BiAlH6 (space group Fm-3m, cubic) by DFT (PBEsol) => average volume per atom 14.2 A^3/atom
TiVPtS6 (space group Cm, monoclinic) by r²SCAN+D3(BJ) => ⟨dNN⟩ (S site, 3-fold coordination) 2.395 Å
Sc3Mn2IrSnGe2 (space group Amm2, orthorhombic), +4.5% uniaxial strain along [010], other dimensions held by DFT (r2SCAN) => density of states N(E) averaged over approximately EF ± 0.2 eV 0.401 states/eV per atom, near-EF spin polarization 0.80 %, largest single-site spin moment (m_max) 3.678 μB
Zr3As4 (space group I-43d, cubic) by DFT (PBEsol) => average volume per atom 18.8 A^3/atom
Ca2Au4Zn3Ga (space group P-4m2, tetragonal) by DFT (r2SCAN) (remark: doubtful) => density of states N(E) averaged over approximately EF ± 0.2 eV 0.403 states/eV per atom
LaAuO2 (space group Pnnm) by DFT (r2SCAN) => average volume per atom 17.0 A^3/atom
ZrNb2Ti3Ge2Si (space group Amm2, orthorhombic) by rSCAN => average volume per atom 16.7 A^3/atom
Cr2NbWN4 (space group P3m1, trigonal), +1.6% biaxial strain in the (0001) plane by r²SCAN+rVV10 => density of states N(E) averaged over approximately EF ± 0.2 eV 0.387 states/eV per atom
MoTlBr6 (space group Fm-3m) by r²SCAN-L (remark: doubtful: it includes the strain energy of another functional's geometry) => E_form -0.73 eV atom⁻¹
FePd2Zn (space group I4/mmm, tetragonal), spins 90° spiral by hybrid DFT (HSE06) => magnetic moment 0.00 Bohr magnetons per atom
niobium diarsenide (NbAs2) (space group C2/m, monoclinic) by LC-ωPBE => calculated bandgap energy 2.70 eV [experimental value: band gap 0 eV (a metal, no gap)]
CoFe (space group Cmme, orthorhombic) by DFT (PBEsol) => density of states N(E) averaged over approximately EF ± 0.2 eV 1.136 states/eV per atom, avg. Fermi velocity vF 2.703 10⁵ m/s, near-EF spin polarization -58.86 %, largest single-site spin moment (m_max) 2.414 μB [experimental value: CoFe (ordered CsCl type, Pm-3m): ordered moment 3.05 μB (for Fe, approximate)]
ZrTiSe2S2 (space group P2/m) by rev-vdW-DF2 => average volume per atom 22.0 A^3/atom
GeSe2 (space group Fdd2), +3.6% shear strain between [100] and [010] by DFT (r2SCAN) (remark: doubtful) => hole conductivity effective mass (directional harmonic mean) 3.658 m₀
TiNiCu2 (space group P2_1/m, monoclinic), -0.5% biaxial strain in the (001) plane by SG4 => calculated bandgap energy 0.00 eV
C8H9NOS (space group P-1, triclinic), at 1.5 GPa by HSE06+D3 => calculated min. direct gap 4.519 eV, hole conductivity effective mass (directional harmonic mean) 2.288 m₀
TaCo4Cu (space group F-43m, cubic), +4.5% biaxial strain in the (001) plane by DFT (PBEsol) => average volume per atom 12.0 A^3/atom
BaPd2Ga (space group Pmmn) by DFT (LDA) => density of states N(E) averaged over approximately EF ± 0.2 eV 0.370 states/eV per atom
CdSbO2Cl (space group C2/m) by DFT (PBEsol) => calculated bandgap energy 1.71 eV
HfSi2O6 (space group C2, monoclinic) by DFT (r2SCAN) => average volume per atom 15.2 A^3/atom
NiIr2Se4 (space group C2/m), -1.6% uniaxial strain along [001] by DFT (r2SCAN) => average volume per atom 18.2 A^3/atom
Al4ZrGeS10 (space group Amm2), +0.5% biaxial strain in the (100) plane by PET-OMAD-S (machine-learned potential) => average volume per atom 20.6 A^3/atom
Y3O2 (space group R-3m, rhombohedral), on the lattice of Y3N2 by DFT (r2SCAN) => isotropic shear modulus μ (Hill approximation) 46.33 GPa, E_Hill 116.8 GPa, elastic tensor component C11 158.5 GPa, elastic tensor component C12 62.04 GPa, elastic tensor component C13 40.36 GPa, elastic tensor component C33 134.6 GPa
Li3CuBr6 (space group R3, rhombohedral) by DFT (r2SCAN) => largest single-site spin moment (m_max) 0.645 μB